BLYP run on paraelectric SbSI (remark: it relaxed far from the starting structure) finished: electronic contribution to the dielectric constant = 4.40 [expt.: SbSI (phase not stated): electronic permittivity = 10 (along c, 295 K)]
r2SCAN run on rhombohedral KIO3 (space group R3m, no. 160), on the r2SCAN+D4 structure finished: electronic contribution to the dielectric constant = 3.51
r2SCAN with independent particles and r2SCAN's gap run on cubic BaF2, on the r2SCAN structure finished: electronic contribution to the dielectric constant = 2.38 [expt.: electronic permittivity = 2.16]
PBEsol+U run on cubic EuF2 (remark: on the crystal relaxed again in that, with a U of 8.8 eV on Eu) finished: electronic contribution to the dielectric constant = 2.53 [expt.: electronic permittivity = 2.42 (fluorite, 80 K)]
HSE06+D3 run on beta-GaLiO2 finished: electronic contribution to the dielectric constant = 2.99 [expt.: electronic permittivity = 2.931 (along b, ellipsometry)]
r2SCAN run on NaCl-type LiBr, on the r2SCAN+rVV10 structure finished: electronic contribution to the dielectric constant = 3.25 [expt.: electronic permittivity = 3.16]
revPBE run on wolframite-type MoMgO4 finished: electronic contribution to the dielectric constant = 4.67
revPBE run on NiBaF4 (space group Cmc2_1, no. 36) finished: electronic contribution to the dielectric constant = 2.86
r2SCAN+D3 run on 1T-ZrS2 (space group P-3m1, no. 164) finished: electronic contribution to the dielectric constant = 8.13 [expt.: electronic permittivity = 9.23 (CdI2 type, in the basal plane, 298 K, infrared reflectance)]
PBE+D3 run on Ga2BaSi2O8 (space group C2/c, no. 15) finished: electronic contribution to the dielectric constant = 2.86
revPBE+D3 run on Ga5Dy3O12 garnet finished: electronic contribution to the dielectric constant = 4.15
HSE06+D3 run on SrN2O6 (space group Pa-3, no. 205) finished: electronic contribution to the dielectric constant = 2.41 [expt.: electronic permittivity = 2.46]
PBE run on double perovskite NbInCa2O6 finished: electronic contribution to the dielectric constant = 4.81
r2SCAN run on BaLiF3 (space group Pm-3m, no. 221), on the r2SCAN+rVV10 structure finished: electronic contribution to the dielectric constant = 2.52
PBEsol+U run on CdCl2-type CoCl2 (space group R-3m) (remark: on the crystal relaxed again in that, with a U of 3.32 eV on Co; relaxed again to a c axis 7% longer than its ground state's) finished: electronic contribution to the dielectric constant = 3.62
revPBE run on eskolaite (Cr2O3) finished: electronic contribution to the dielectric constant = 9.37 [expt.: electronic permittivity = 6.5 (from n squared)]
LDA run on bixbyite In2O3 (space group Ia-3) finished: electronic contribution to the dielectric constant = 4.79 [expt.: electronic permittivity = 3.95]
PBEsol+U run on Ga2CoO4 (space group Imma, no. 74), on the r2SCAN+U structure (remark: on the structure from r²SCAN+U) finished: electronic contribution to the dielectric constant = 4.67
PBE+D3 run on orthorhombic perovskite FeTbO3 finished: electronic contribution to the dielectric constant = 12.1 [expt.: electronic permittivity = 4.79 (orthorhombic perovskite, single crystal, along b, 300 K, infrared reflectivity fit)]
revPBE run on CsCl-type TlBr (space group Pm-3m) finished: electronic contribution to the dielectric constant = 5.13 [expt.: electronic permittivity = 5.4 (square of refractive index)]
PBEsol run on rock-salt CaS (space group Fm-3m) finished: electronic contribution to the dielectric constant = 5.21
revPBE run on TaBiO4 (space group Pnna, no. 52) finished: electronic contribution to the dielectric constant = 5.61
r2SCAN run on α-NbBiO4 finished: electronic contribution to the dielectric constant = 5.54
RPBE run on Bi12GeO20 (space group I23) finished: electronic contribution to the dielectric constant = 5.93